Formula & Symmetry & Method & Result & experiment \\
\hline
InGa2AsSb2 & I-4m2 & DFT-PBEsol & Hill-averaged shear modulus G$_{H}$ 27.12 GPa; E$_{Hill}$ 69.36 GPa; single-crystal elastic constant C11 91.32 GPa; single-crystal elastic constant C12 25.91 GPa; single-crystal elastic constant C13 39.38 GPa; single-crystal elastic constant C33 78.72 GPa & - \\
BiZnCsBr$_{6}$ & No. 149 & SevenNet-0 (machine-learned potential) & Hill-averaged shear modulus G$_{H}$ 4.50 GPa; E$_{Hill}$ 12.00 GPa; single-crystal elastic constant C11 23.55 GPa; single-crystal elastic constant C12 12.62 GPa; single-crystal elastic constant C13 8.29 GPa; single-crystal elastic constant C33 12.03 GPa & - \\
Zn$_{3}$YMg$_{2}$ & No. 123 & PET-MAD-S 1.6 (machine-learned potential) & Hill-averaged shear modulus G$_{H}$ 28.94 GPa; E$_{Hill}$ 74.03 GPa; single-crystal elastic constant C11 72.58 GPa; single-crystal elastic constant C12 47.71 GPa; single-crystal elastic constant C13 43.60 GPa; single-crystal elastic constant C33 88.69 GPa & - \\
RbCsHCl & No. 160 & DFT-PBEsol & Hill-averaged shear modulus G$_{H}$ 7.07 GPa; E$_{Hill}$ 17.78 GPa; single-crystal elastic constant C11 19.77 GPa; single-crystal elastic constant C12 7.15 GPa; single-crystal elastic constant C13 8.87 GPa & - \\
AcCsF$_{4}$ & No. 123 & SevenNet-l3i5 (machine-learned potential) & Hill-averaged shear modulus G$_{H}$ 21.77 GPa; E$_{Hill}$ 56.23 GPa; single-crystal elastic constant C11 108.1 GPa; single-crystal elastic constant C12 16.99 GPa; single-crystal elastic constant C13 23.32 GPa; single-crystal elastic constant C33 68.34 GPa & - \\
AlGaZr & No. 129 & MACE-MPA-0 (machine-learned potential) & Hill-averaged shear modulus G$_{H}$ 63.10 GPa; E$_{Hill}$ 157.9 GPa; single-crystal elastic constant C11 196.2 GPa; single-crystal elastic constant C12 99.94 GPa; single-crystal elastic constant C13 39.89 GPa; single-crystal elastic constant C33 206.4 GPa & - \\
W2MoSiC4 & P3m1 & PET-OMat-S (machine-learned potential) & Hill-averaged shear modulus G$_{H}$ 65.47 GPa; E$_{Hill}$ 178.7 GPa; single-crystal elastic constant C11 284.2 GPa; single-crystal elastic constant C12 149.3 GPa; single-crystal elastic constant C13 187.7 GPa; single-crystal elastic constant C33 431.3 GPa & - \\
3R-GaCuO$_{2}$ & - & PET-OMAD-S (machine-learned potential) & Hill-averaged shear modulus G$_{H}$ 55.63 GPa; E$_{Hill}$ 149.8 GPa; single-crystal elastic constant C11 234.8 GPa; single-crystal elastic constant C12 87.73 GPa; single-crystal elastic constant C13 102.3 GPa; single-crystal elastic constant C33 487.4 GPa & - \\
Cd$_{4}$CsP$_{3}$ & No. 123 & PET-OMat-S (machine-learned potential) & Hill-averaged shear modulus G$_{H}$ 14.48 GPa; E$_{Hill}$ 36.83 GPa; single-crystal elastic constant C11 69.39 GPa; single-crystal elastic constant C12 13.94 GPa; single-crystal elastic constant C13 10.96 GPa; single-crystal elastic constant C33 40.08 GPa & - \\
Ga$_{3}$InP$_{2}$Sb$_{2}$ & No. 160 & DFT-PBEsol & Hill-averaged shear modulus G$_{H}$ 31.94 GPa; E$_{Hill}$ 81.09 GPa; single-crystal elastic constant C11 104.1 GPa; single-crystal elastic constant C12 35.15 GPa; single-crystal elastic constant C13 30.76 GPa; single-crystal elastic constant C33 127.5 GPa & - \\
Sc$_{4}$SbAs$_{3}$ & No. 221 & DFT (LDA) & Hill-averaged shear modulus G$_{H}$ 53.51 GPa; E$_{Hill}$ 134.4 GPa; highest Γ-point phonon frequency of the simulation cell 303.5 1/cm; excess enthalpy over a mechanical mixture of Fm$\bar{3}$m ScSb and Fm$\bar{3}$m ScAs 50.73 meV atom⁻¹; Poisson's ratio (Hill) 0.256; longitudinal sound velocity v$_{l}$ (polycrystalline) 5.514 km s⁻¹ & - \\
Lu$_{3}$YS$_{8}$ & No. 1 & PET-OMat-S (machine-learned potential) & Hill-averaged shear modulus G$_{H}$ 30.82 GPa; E$_{Hill}$ 80.98 GPa; Poisson's ratio (Hill) 0.314; longitudinal sound velocity v$_{l}$ (polycrystalline) 4.560 km s⁻¹; S-wave velocity of the polycrystalline material 2.376 km s⁻¹; θ$_{D}$^el 282.2 K & - \\
PbCa$_{2}$SrTeSe$_{3}$ & No. 6 & DFT-PBEsol & Hill-averaged shear modulus G$_{H}$ 27.64 GPa; E$_{Hill}$ 69.37 GPa; highest Γ-point phonon frequency of the simulation cell 219.6 1/cm; excess enthalpy over a mechanical mixture of P2/m SrCa$_{2}$PbTe$_{4}$ and P2/m SrCa$_{2}$PbSe$_{4}$ 22.01 meV atom⁻¹; Poisson's ratio (Hill) 0.255; longitudinal sound velocity v$_{l}$ (polycrystalline) 3.966 km s⁻¹ & - \\
Ga2Ge2O7 & C2/m & SevenNet-0 (machine-learned potential) & Hill-averaged shear modulus G$_{H}$ 46.13 GPa; E$_{Hill}$ 125.6 GPa; Poisson's ratio (Hill) 0.362; longitudinal sound velocity v$_{l}$ (polycrystalline) 6.456 km s⁻¹; S-wave velocity of the polycrystalline material 3.004 km s⁻¹; θ$_{D}$^el 443.4 K & - \\
ZnCdMg$_{4}$O$_{6}$ & No. 6 & DFT-PBEsol & Hill-averaged shear modulus G$_{H}$ 27.52 GPa; E$_{Hill}$ 75.39 GPa; highest Γ-point phonon frequency of the simulation cell 674.2 1/cm; excess enthalpy over a mechanical mixture of P$\bar{4}$m2 Mg$_{5}$ZnO$_{6}$ and P$\bar{4}$m2 Cd$_{5}$ZnO$_{6}$ 8.428 meV atom⁻¹; Poisson's ratio (Hill) 0.370; longitudinal sound velocity v$_{l}$ (polycrystalline) 6.301 km s⁻¹ & - \\
RhTi$_{4}$ & No. 166 & MACE-MPA-0 (machine-learned potential) & Hill-averaged shear modulus G$_{H}$ 44.27 GPa; E$_{Hill}$ 121.0 GPa; single-crystal elastic constant C11 199.7 GPa; single-crystal elastic constant C12 116.9 GPa; single-crystal elastic constant C13 125.6 GPa; single-crystal elastic constant C33 226.3 GPa & - \\
Al$_{3}$Nb & No. 221 & PET-OMAD-S (machine-learned potential) & Hill-averaged shear modulus G$_{H}$ 42.19 GPa; E$_{Hill}$ 112.5 GPa; single-crystal elastic constant C11 134.9 GPa; single-crystal elastic constant C12 100.4 GPa; single-crystal elastic constant C44 75.61 GPa; Poisson's ratio (Hill) 0.333 & - \\
WScY$_{5}$O$_{12}$ & No. 1 & DFT-PBEsol & Hill-averaged shear modulus G$_{H}$ 71.63 GPa; E$_{Hill}$ 186.2 GPa; highest Γ-point phonon frequency of the simulation cell 793.5 1/cm; excess enthalpy over a mechanical mixture of R$\bar{3}$ Sc$_{6}$WO$_{12}$ and R$\bar{3}$ Y$_{6}$WO$_{12}$ 4.599 meV atom⁻¹; Poisson's ratio (Hill) 0.300; longitudinal sound velocity v$_{l}$ (polycrystalline) 6.551 km s⁻¹ & - \\
Cd$_{2}$KCsCl$_{4}$Br$_{2}$ & No. 139 & PET-OMat-S (machine-learned potential) & Hill-averaged shear modulus G$_{H}$ 11.17 GPa; E$_{Hill}$ 29.44 GPa; highest Γ-point phonon frequency of the simulation cell 236.7 1/cm; Poisson's ratio (Hill) 0.318; longitudinal sound velocity v$_{l}$ (polycrystalline) 3.369 km s⁻¹; S-wave velocity of the polycrystalline material 1.741 km s⁻¹ & - \\
Ga$_{2}$InSb$_{3}$ & No. 44 & PET-OMAD-S (machine-learned potential) & Hill-averaged shear modulus G$_{H}$ 22.60 GPa; E$_{Hill}$ 58.14 GPa; Poisson's ratio (Hill) 0.286; empirical-model Hv 3.412 GPa; longitudinal sound velocity v$_{l}$ (polycrystalline) 3.661 km s⁻¹; S-wave velocity of the polycrystalline material 2.003 km s⁻¹ & - \\
TiMoSi & P-62m & PET-OMat-S (machine-learned potential) & Hill-averaged shear modulus G$_{H}$ 83.38 GPa; E$_{Hill}$ 217.4 GPa; single-crystal elastic constant C11 312.3 GPa; single-crystal elastic constant C12 143.7 GPa; single-crystal elastic constant C13 130.0 GPa; single-crystal elastic constant C33 243.8 GPa & - \\
AlGa$_{4}$N$_{5}$ & No. 160 & PET-OMAD-S (machine-learned potential) & Hill-averaged shear modulus G$_{H}$ 102.3 GPa; E$_{Hill}$ 258.8 GPa; single-crystal elastic constant C11 347.2 GPa; single-crystal elastic constant C12 114.4 GPa; single-crystal elastic constant C13 87.09 GPa; single-crystal elastic constant C33 376.1 GPa & - \\
Ca4Te3O & Pm-3m & PET-MAD-S 1.6 (machine-learned potential) & Hill-averaged shear modulus G$_{H}$ 30.90 GPa; E$_{Hill}$ 75.20 GPa; highest Γ-point phonon frequency of the simulation cell 231.1 1/cm; Poisson's ratio (Hill) 0.217; longitudinal sound velocity v$_{l}$ (polycrystalline) 4.608 km s⁻¹; S-wave velocity of the polycrystalline material 2.771 km s⁻¹ & - \\
GaIn$_{4}$N$_{5}$ & No. 44 & GFN1-xTB (tight binding) & Hill-averaged shear modulus G$_{H}$ 34.03 GPa; E$_{Hill}$ 89.46 GPa; Poisson's ratio (Hill) 0.314; empirical-model Hv 5.139 GPa; longitudinal sound velocity v$_{l}$ (polycrystalline) 4.539 km s⁻¹; S-wave velocity of the polycrystalline material 2.362 km s⁻¹ & - \\
Ga$_{2}$In$_{2}$SSe$_{3}$ & No. 6 & PET-OMat-S+D3(BJ) (machine-learned potential) & Hill-averaged shear modulus G$_{H}$ 17.30 GPa; E$_{Hill}$ 43.53 GPa; Poisson's ratio (Hill) 0.258 & - \\
Zn$_{3}$CdSeTe$_{3}$ & No. 38 & PET-OMat-S+D3(BJ) (machine-learned potential) & Hill-averaged shear modulus G$_{H}$ 18.57 GPa; E$_{Hill}$ 49.43 GPa; Poisson's ratio (Hill) 0.331; longitudinal sound velocity v$_{l}$ (polycrystalline) 3.607 km s⁻¹; S-wave velocity of the polycrystalline material 1.813 km s⁻¹; θ$_{D}$^el 198.6 K & - \\
Pb4CdTe5 & I4/m & PET-OMat-S (machine-learned potential) & Hill-averaged shear modulus G$_{H}$ 17.23 GPa; E$_{Hill}$ 45.19 GPa; single-crystal elastic constant C11 73.59 GPa; single-crystal elastic constant C12 34.98 GPa; single-crystal elastic constant C13 14.04 GPa; single-crystal elastic constant C33 86.52 GPa & - \\
zinc-blende GaSb & F-43m & DFT-PBEsol & Hill-averaged shear modulus G$_{H}$ 30.78 GPa; E$_{Hill}$ 77.09 GPa; single-crystal elastic constant C11 81.10 GPa; single-crystal elastic constant C12 37.21 GPa; single-crystal elastic constant C44 38.62 GPa; Poisson's ratio (Hill) 0.252 & shear modulus = 34.2 GPa (isotropic average of measured elastic constants), Young's modulus = 76 GPa (cubic, 298 K), C11 = 89.7 GPa (single crystal, 298 K, adiabatic), C12 = 40.4 GPa (ZnS type, single crystal, adiabatic), C44 = 43.25 GPa, Poisson's ratio = 0.3 (sphalerite) \\
Sn3C3Si2 & P3m1 & MACE-MPA-0 (machine-learned potential) & Hill-averaged shear modulus G$_{H}$ 29.00 GPa; E$_{Hill}$ 79.67 GPa; single-crystal elastic constant C11 135.7 GPa; single-crystal elastic constant C12 71.25 GPa; single-crystal elastic constant C13 99.35 GPa; single-crystal elastic constant C33 153.3 GPa & - \\
Sr3GaO & Pm-3m & MACE-MPA-0 (machine-learned potential) & Hill-averaged shear modulus G$_{H}$ 26.38 GPa; E$_{Hill}$ 63.86 GPa; single-crystal elastic constant C11 62.32 GPa; single-crystal elastic constant C12 23.94 GPa; single-crystal elastic constant C44 32.65 GPa; Poisson's ratio (Hill) 0.210 & - \\
Nb3CN2 & P-62m & PET-OMAD-S (machine-learned potential) & Hill-averaged shear modulus G$_{H}$ 175.4 GPa; E$_{Hill}$ 437.4 GPa; single-crystal elastic constant C11 496.1 GPa; single-crystal elastic constant C12 163.8 GPa; single-crystal elastic constant C13 152.7 GPa; single-crystal elastic constant C33 683.7 GPa & - \\
Zn$_{4}$S$_{2}$SeTe & No. 12 & PET-OMat-S (machine-learned potential) & Hill-averaged shear modulus G$_{H}$ 23.80 GPa; E$_{Hill}$ 62.79 GPa; Poisson's ratio (Hill) 0.319; longitudinal sound velocity v$_{l}$ (polycrystalline) 3.962 km s⁻¹; S-wave velocity of the polycrystalline material 2.042 km s⁻¹; θ$_{D}$^el 253.5 K & - \\